With PBE, we obtain for TaNbC2 (space group P-6m2) (remark: without LO-TO splitting) a highest phonon wavenumber at q = 0 (without LO–TO splitting) of 678 cm^-1.
Calculations on cubic BaSnO3 (space group Pm-3m) (+0.5% uniaxial strain along [001]) with PBEsol (remark: doubtful) yield a hole effective mass (harmonic mean over directions) of 0.971 m0.
Calculations on Na₂LiS₃ (space group Amm2, #38) ((001) in-plane biaxial strain of -1%) with RPBE yield a calculated minimum direct band gap of 1.648 eV.
Calculations on MgSn₃O₄ (space group Cm, #8) ([001] axis strained uniaxially by +1.2%) with PBE+D3(BJ) yield a softest optical mode frequency at q = 0 (negative if unstable) of 27.18 cm^-1.
Calculations on BiAlS₃ (space group R3c, #161) (at 0.5 gigapascals) with PBEsol yield a mean atomic volume of 21 Å³/atom.
Calculations on GeSiO4 (space group I-4) with PBE yield a mean atomic volume of 16 Å³/atom.
With PBEsol, we obtain for a two-dimensional crystal of WSe₂ (biaxial in-plane strain ε = +2%) a strain-induced change in total energy of 10.75 meV per atom and a mean in-plane 2D stress (positive = tensile) of 2.813 N/m.
As measured, unstrained HgTe (F-43m) has a band gap of 0 eV (a semimetal, at an unstated temperature). With r2SCAN, we obtain for HgTe (space group P3221) (+1.5% biaxial strain in the (0001) plane) a calculated bandgap energy of 1.1 eV.
When Hf0.5Zr0.5O2 (alloy, mixed orthorhombic/tetragonal) is measured, the static permittivity is 36 (298 K, 10 nm ALD film, oxygen-rich (10 s ozone dose), 1 kHz, zero bias, small-signal capacitance). With PBEsol, we obtain for ordered Hf₀.₅Zr₀.₅O₂ (space group I4̄m2, #119) a static dielectric constant of 14.
As measured, unstrained InPS4 (I-4) has a band gap of 3.44 eV. Calculations on InPS₄ (space group I4̄, #82) ((100) in-plane biaxial strain of -0.75%) with HSE06@PBE yield a calculated minimum direct band gap of 3.522 eV.
When PbFCl (P4/nmm) at ambient pressure is measured, the band gap is 5.2 eV (single crystal, reflection spectroscopy). Calculations on matlockite (PbFCl) (at 2 gigapascals) with PBE0 yield a calculated minimum direct band gap of 5.383 eV.
Calculations on HfZrTi₂O₈ (space group C222, #21) (+3.6% uniaxial deformation along [001], cell otherwise fixed) with PBEsol yield an average nearest-neighbour interatomic distance of 1.998 Å, a shortest Zr nearest-neighbour distance of 2.058 Å and a maximum first-shell Zr–neighbour separation r_max of 2.157 Å.
With LDA, we obtain for Sr2SI2 (space group Ibam) (remark: doubtful: it relaxed to a cell whose proportions differ from the given one's by over 8%) a ΔH_f of -2.3 eV/atom.
With MACE-MPA-0 (machine-learned potential), we obtain for YScIn₂O₆ (space group R3, #146) a compression modulus of 151 GPa.
With PBEsol, we obtain for TaZrSi2 (space group R-3m) (+1% biaxial strain in the (0001) plane) a unit cell dimension a of 3.728 Å, a cell parameter along the c axis of 17.76 Å, a D_calc of 7.653 g/cm^3, an average nearest-neighbour interatomic distance of 2.589 Å, a shortest Zr nearest-neighbour distance of 2.660 Å and a maximum first-shell Zr–neighbour separation r_max of 2.660 Å.
With EAM (force field), we obtain for FeAu2Ni (space group P4/mmm) a softest optical mode frequency at q = 0 (negative if unstable) of 69.95 cm^-1.